First-principles data

cubic ScPb2TaO6 (Fm-3m) by HSEsol (remark: doubtful: the step to a band edge, which was taken from another method's bands, may not hold here) -> calculated lowest direct bandgap 4.011 eV
ScBN2 (R3m), on the lattice of InBN2 by DFT-PBEsol -> calculated lowest direct bandgap 2.526 eV
Ba₂O₉SrTi₃ (Cmm2), -3.6% biaxial strain in (010), no Poisson relaxation by DFT (LDA) -> calculated lowest direct bandgap 1.746 eV
LiI (P63mc), +1.2% biaxial strain in the (0001) plane by GW (G0W0@PBE) -> calculated lowest direct bandgap 6.347 eV; vs experiment: LiI (P63mc): optical gap 6.12 eV (film, exciton spectrum)
Ag₂PbO₂ (silver plumbite) (C2/c), [100] axis strained uniaxially by -2% by HSE06@PBE -> calculated lowest direct bandgap 2.773 eV
PbZrO₃ (lead zirconium oxide) (Amm2) by LDA (VWN) -> calculated lowest direct bandgap 2.838 eV
Pb₄Se₅Sn (I4/mmm), +1.2% (001) biaxial strain by DFT-PBE -> calculated lowest direct bandgap 0.166 eV
wurtzite beryllia (P6₃mc), [0001] axis strained uniaxially by -1.6% by DFT-PBE -> calculated lowest direct bandgap 7.712 eV; vs experiment: unstrained BeO (wurtzite, P63mc): band gap 10.59 eV
alpha-SnSe (Pnma), +2.4% biaxial strain in the (100) plane by DFT-PBEsol -> calculated lowest direct bandgap 0.802 eV; vs experiment: unstrained SnSe (orthorhombic layered Pmcn, Pnma): smallest direct gap 1.05 eV (300 K, polarised white-light reflection/transmission)
CaI₂ (calcium diiodide) (Pnnm), [010] axis strained uniaxially by -0.8% by HSE06@PBE -> calculated lowest direct bandgap 4.640 eV
GeN₈Sn₅ (Pm), strained +3% in shear between [001] and [010] by HSE06@PBE -> calculated lowest direct bandgap 1.169 eV
cuprite (dicopper oxide), +1.5% (001) biaxial strain by PBE0 -> calculated lowest direct bandgap 2.783 eV; vs experiment: unstrained Cu2O (Pn-3m): band gap 2.2 eV (0 K)
Al₄GaP₅ (I4̄m2), +1% (001) biaxial strain by DFT-HSE06 -> calculated lowest direct bandgap 2.301 eV
Al2O3 (R3m) by LAK -> calculated lowest direct bandgap 5.316 eV; vs experiment: Al2O3 (α (sapphire), R-3c): band gap 8.8 eV
Cl₂N₂Pb₂Si (C2/m), under 4 GPa by GLLB-SC -> calculated lowest direct bandgap 4.233 eV
MgPbS₃Zn (P3m1), at the lattice parameters of MgCdZnS₃ by HSE03 -> calculated lowest direct bandgap 2.038 eV
GeSi₁₄Sn (P4̄2m), [001] axis strained uniaxially by +1.5% by DFT-r2SCAN -> calculated lowest direct bandgap 0.467 eV
O₄Sn₃Zn (P4mm), under 0.5 GPa by HSE06@PBE -> calculated lowest direct bandgap 2.286 eV
Mo₃S₈W (Imm2), [001] axis strained uniaxially by +1.5% by DFT-r2SCAN -> calculated lowest direct bandgap 1.609 eV
CaFCl (P63/mmc) by DFT-r2SCAN -> calculated lowest direct bandgap 6.225 eV
CdIn₂Se₂Te₂ (C2), uniaxial [100] strain of +3%, laterally clamped by DFT-PBE -> calculated lowest direct bandgap 0.795 eV
CdS₂Zn (P3m1), -0.5% (0001) biaxial strain by HSE06@PBE -> calculated lowest direct bandgap 2.347 eV
tetragonal perovskite barium titanium oxide, uniaxial [001] strain of -3%, laterally clamped by GW (G0W0@LDA) -> calculated lowest direct bandgap 3.798 eV; vs experiment: unstrained BaTiO3 (tetragonal, P4mm): smallest direct gap 3.13 eV (single crystal, 298 K, from k^2 extrapolation, optical absorption edge)
scheelite-type zirconium orthogermanate, +2.4% biaxial strain in (110), no Poisson relaxation by HSE06@PBE -> calculated lowest direct bandgap 5.823 eV